Computed values

crystal & space group & functional & result & experiment \\
\hline
Mg3Te2Se & Cc & r²SCANh & computed minimum vertical gap between the valence and conduction bands 3.45 eV; density 3.64 g/cm3; decomposition energy (negative if stable) 13 meV atom⁻¹ & - \\
In5As3Se3 & Cm & hybrid DFT (HSE06) & computed minimum vertical gap between the valence and conduction bands 1.07 eV; computed E_gap with SO coupling 1.00 eV & - \\
antifluorite Be2C & - & hybrid DFT (HSE06) & computed minimum vertical gap between the valence and conduction bands 5.14 eV & - \\
Nb2MoO8 & P1, No. 1 & hybrid DFT (HSE06) & computed minimum vertical gap between the valence and conduction bands 3.79 eV & - \\
Hf3SnO8 & P1, No. 1 & hybrid DFT (HSE06) & computed minimum vertical gap between the valence and conduction bands 5.37 eV; computed E_gap with SO coupling 5.35 eV & - \\
Ba2CuO2I & P21/m, No. 11 & hybrid DFT (HSE06) & computed minimum vertical gap between the valence and conduction bands 3.89 eV; computed E_gap with SO coupling 3.88 eV & - \\
Sc2Ge2O7 & P21/c, No. 14 & hybrid DFT (HSE06) & computed minimum vertical gap between the valence and conduction bands 5.81 eV & - \\
HgIn2S4 & Fd-3m, No. 227 & hybrid DFT (HSE06) & computed minimum vertical gap between the valence and conduction bands 1.70 eV; computed E_gap with SO coupling 1.42 eV & smallest direct gap 1.75 eV (optical reflection), band gap 2.0 eV (spinel, 300 K, direct, optical) \\
Rh2O3(II)-type Ga2O3 & - & hybrid DFT (HSE06) & computed minimum vertical gap between the valence and conduction bands 4.46 eV; computed E_gap with SO coupling 4.30 eV & Ga2O3 (β, C2/m): smallest direct gap 4.9 eV (ARPES), band gap 4.8 eV (298 K) \\
CaBiO3 & P21/c, No. 14 & hybrid DFT (HSE06) & computed minimum vertical gap between the valence and conduction bands 2.25 eV & - \\
KNbO3 & Fd-3m & hybrid DFT (HSE06) & computed minimum vertical gap between the valence and conduction bands 4.96 eV; computed E_gap with SO coupling 4.63 eV; density 4.06 g/cm3; decomposition energy (negative if stable) 38 meV atom⁻¹ & KNbO3 (orthorhombic, Amm2): density 4.617 g/cm³ \\
HfGeO4 & I41/a, No. 88 & hybrid DFT (HSE06) & computed minimum vertical gap between the valence and conduction bands 6.37 eV; computed E_gap with SO coupling 6.20 eV & - \\
Ba3In2O5F2 & I4/mmm, No. 139 & hybrid DFT (HSE06) & computed minimum vertical gap between the valence and conduction bands 4.30 eV & - \\
baddeleyite-type NbON & - & hybrid DFT (HSE06) & computed minimum vertical gap between the valence and conduction bands 2.88 eV & NbON (P21/c): band gap 2.1 eV (film) \\
ZrNF & P21/m, No. 11 & hybrid DFT (HSE06) & computed minimum vertical gap between the valence and conduction bands 3.14 eV; computed E_gap with SO coupling 3.01 eV & - \\
arsenopyrite-type FeAsTe & - & hybrid DFT (HSE06) & computed minimum vertical gap between the valence and conduction bands 1.62 eV; computed E_gap with SO coupling 1.52 eV & - \\
Na2HfCl6 & R-3, No. 148 & HSE06+D3 & computed minimum vertical gap between the valence and conduction bands 5.54 eV; computed E_gap with SO coupling 5.42 eV; density 3.26 g/cm3; decomposition energy (negative if stable) 9 meV atom⁻¹ & - \\
Y3Si6N11 & P4bm, No. 100 & hybrid DFT (HSE06) & computed minimum vertical gap between the valence and conduction bands 4.34 eV; computed E_gap with SO coupling 4.31 eV & - \\
CaSnSe2 & R-3m, No. 166 & hybrid DFT (HSE06) & computed minimum vertical gap between the valence and conduction bands 1.44 eV; computed E_gap with SO coupling 1.38 eV & - \\
MgSiAsP & I212121 & DFT (r2SCAN) & computed minimum vertical gap between the valence and conduction bands 1.56 eV & - \\
Ba3La4O9 & R3, No. 146 & hybrid DFT (HSE06) & computed minimum vertical gap between the valence and conduction bands 4.38 eV & - \\
Mg2MnNb2O8 & C2/c, No. 15 & hybrid DFT (HSE06) & computed minimum vertical gap between the valence and conduction bands 3.64 eV & - \\
La2GaN3 & C2/c, No. 15 & hybrid DFT (HSE06) & computed minimum vertical gap between the valence and conduction bands 2.79 eV & - \\
CdAs2 & P41212 & hybrid DFT (HSE06) & computed minimum vertical gap between the valence and conduction bands 1.49 eV; density 5.26 g/cm3; decomposition energy (negative if stable) -42 meV atom⁻¹ & CdAs2 (tetragonal, I4122): density 5.88 g/cm³ \\